First-principles data

Calculations on Ca4TeSe3 (space group R3m, no. 160) with r²SCAN yield a volume of 37.3 Å³ per atom.
With GW (G₀W₀@r²SCAN), we obtain for ZnCd3S4 (space group P-43m, no. 215) (start: r²SCAN) a calculated VBM–CBM gap of 2.65 eV.
Calculations on MnCu2Te3 (space group Imm2, no. 44) with r²SCAN, with independent particles yield a k_film(248 nm) of 1.74 and a Re(ñ) of the film at 248 nm of 2.71.
With rev-vdW-DF2, we obtain for mitrofanovite Pt3Te4 a volume of 23.9 Å³ per atom. When it is measured, the volume is 23.21 Å³/atom (diffraction).
Calculations on ZnCu2SiTe2Se2 (space group C2, no. 5) with Boltzmann equation in r²SCAN yield a wave-like tunneling fraction of the lattice thermal conductivity at 300 K calculated with r2SCAN of 1.43 %, an anisotropy factor κ_lat(max)/κ_lat(min) at T = 300 K from the BTE with the r2SCAN meta-GGA of 1.17, a minimum principal component of κph(300 K) from the BTE at the r²SCAN level of 5.19 W/m-K, a mean relative phonon linewidth at 300 K (r2SCAN) of 1.7 % and a r2SCAN BTE lattice thermal conductivity at 300 K, averaged over x, y and z of 5.75 W/m-K.
Calculations on SnSc3B (space group Pm-3m, no. 221) with phonons alone in PBEsol, at 300 K yield a 300 K mean free path of conduction electrons of 9.8 nm.
With r²SCAN+rVV10, we obtain for C14 MoBe2 (space group P63/mmc) a modulus of rigidity (G) of 165 GPa and a modulus of elasticity in tension of 391 GPa.
With r²SCAN+rVV10, we obtain for BiZr3Te (space group P4/nmm, no. 129) a volume of 25.5 Å³ per atom.
Calculations on La2MgTiO6 (space group P21/c) with DD-r²SCANH with spin-orbit coupling yield a calculated VBM–CBM gap of 5.61 eV.
Calculations on Ru2VTa3 (space group Cmmm, no. 65) with r²SCAN yield a volume of 15.6 Å³ per atom.
Calculations on Ti2GeSi3 (space group C2221) with r²SCAN, from the optical spectrum yield an intraband plasma energy ħω_p of 5.15 eV.
Calculations on a (120) slab of InMg2SbN4 (space group Pmn2_1, no. 31) with r²SCAN yield a surface energy per unit area of 1.41 J m⁻².
Calculations on Cd4SeS3 (space group P-43m, no. 215) with r²SCAN+rVV10 yield a volume of 25.8 Å³ per atom.
With r²SCAN+U, with HSE06's ε∞, we obtain for Na4Mn3Sb2O10 (space group P-1) a static dielectric constant κ of 19.4.
Calculations on Cd2MgS3 (space group Cmc2_1, no. 36) with r²SCAN+rVV10 yield a heat of formation of -1.07 eV atom⁻¹.
With perturbation theory (r²SCAN), we obtain for YVO2(SeO3)2 (space group P21/c) a high-frequency dielectric constant used as input to AMSET of 3.2.